First-principles data

Formula & Space group & Case & observed & Theory & Remark & Result \\
\hline
SnSi$_{3}$ & R3m & - & - & r2SCAN & doubtful: it includes the strain energy of another functional's geometry & E$_{form}$ 0.1 eV atom⁻¹ \\
Si$_{3}$Ge$_{2}$Sn & P3m1 & uniaxial [1$\bar{1}$00] strain of +1.5% & - & PBEsol & - & lattice parameter a 4.070 Å; c lattice constant 19.72 Å; ρ 4.129 g cm⁻³; mean nearest-neighbour (NN) spacing 2.433 Å; d$_{min}$(Ge–first shell) 2.396 Å; longest center-to-vertex distance in the Ge coordination polyhedron 2.643 Å \\
GaIn$_{2}$Sb$_{3}$ & Imm2 & - & - & PBE & - & lattice parameter a 4.592 Å; unit-cell parameter b 13.77 Å; c lattice constant 6.497 Å; ρ 5.371 g cm⁻³; mean nearest-neighbour (NN) spacing 2.755 Å \\
Cs2CuAsBr6 & Fm-3m & - & - & rSCAN & - & calculated minimum vertical band gap 1.357 eV \\
AlInPSb & Pmm2 & uniaxial [001] strain of +2.4% & - & PBEsol+D3(BJ) & without LO-TO splitting & maximum zone-center phonon frequency (no LO-TO splitting) 386 cm⁻¹ \\
VTaO4 & P-4m2 & at 3 GPa & - & PET-OMat-S (machine-learned potential) & - & average volume per atom 10 Å3/atom \\
Sr$_{2}$BaCl$_{6}$ & P$\bar{6}$ & biaxially strained by -3% in the (0001) plane & - & PBEsol & - & electron effective mass 0.55 m_e \\
NiPtSi$_{2}$ & Pmc2$_{1}$ & - & - & r2SCAN & - & average volume per atom 13 Å3/atom \\
hafnium titanate (HfTiO$_{4}$) & Pmn2$_{1}$ & at 20 GPa & - & r2SCAN & - & m$_{h}$* (harmonic average over directions) 3.247 m_e \\
aluminum niobate (AlNbO$_{4}$) & P$\bar{4}$m2 & - & - & PBE & doubtful & electron effective mass 0.71 m_e \\
Zr$_{3}$HfN$_{4}$ & Cmmm & - & - & PET-OMat-S (machine-learned potential) & - & lowest Γ-point phonon frequency excluding acoustic modes (imaginary reported as negative) 122.9 cm⁻¹ \\
Al$_{2}$GaIn$_{2}$P$_{5}$ & Cm & biaxially strained by -3% in the (001) plane & - & HSE06@PBE & - & calculated E$_{g}$ 1.9 eV \\
AlSc$_{4}$N$_{5}$ & R$\bar{3}$m & biaxially strained by -2.4% in the (0001) plane & - & PBE & - & lattice parameter a 3.062 Å; c lattice constant 38.62 Å; ρ 4.398 g cm⁻³; mean nearest-neighbour (NN) spacing 2.177 Å; d$_{min}$(Al–first shell) 2.101 Å; longest center-to-vertex distance in the Al coordination polyhedron 2.101 Å \\
iron(II) iodide (FeI$_{2}$) & - & 2D sheet, in-plane strain: +2.4%, biaxial & - & PW91 & - & magnetic moment 1.3 μB/atom \\
Ge$_{2}$SeTe & Cm & - & - & PBEsol & doubtful & m$_{h}$* (harmonic average over directions) 0.083 m_e \\
AlInCu$_{2}$O$_{4}$ & P2/m & - & - & PBE & - & average volume per atom 12 Å3/atom \\
Pd$_{2}$CoRuSi$_{8}$ & P2/m & - & - & PET-OMat-S (machine-learned potential) & doubtful: it relaxed to a cell whose proportions differ from the given one's by over 8% & E$_{form}$ -0.3 eV atom⁻¹ \\
PbSnSr$_{2}$O$_{6}$ & Pmm2 & - & - & SevenNet-0 (machine-learned potential) & - & average volume per atom 15 Å3/atom \\
3R-molybdenum disulfide & R3m & uniaxial [11$\bar{2}$0] strain of +2.4% & - & PBE+D3(BJ) & - & average Poisson strain -0.550 % \\
RuTiBa$_{2}$O$_{6}$ & P4/mmm & - & - & PBE & - & density of states at the Fermi energy 0.376 states/eV per atom; energy relative to the Fm$\bar{3}$m phase 15.62 meV/atom; Hill shear modulus 92.88 GPa; VRH-averaged elastic modulus E 232.6 GPa; VRH Poisson's ratio 0.252; v$_{L}$ (polycrystal) 6.492 km s⁻¹ \\
CrInO$_{3}$ & Pna2$_{1}$ & - & CrInO3 (Pnma): ordered moment = 2.5 μB (for Cr, 1.5 K, neutron powder diffraction) & LDA & - & largest atomic spin magnetic moment 2.382 Bohr magnetons \\
W2S3Se & - & sheet, on the lattice of Ti2S3Se & - & HSE06 & doubtful & E$_{vac}$ − E$_{VBM}$ 5.6 eV \\
L12 Zn$_{3}$Mn & - & collinear AFM, moments changing sign from one (110) plane to the next & - & PBE & - & magnetic moment 0.0 μB/atom \\
YSc2In2N5 & Cm & -3% biaxial strain in the (001) plane & - & PBE & - & mean in-plane stress σ$_{∥}$ (positive = tensile) -11.39 GPa \\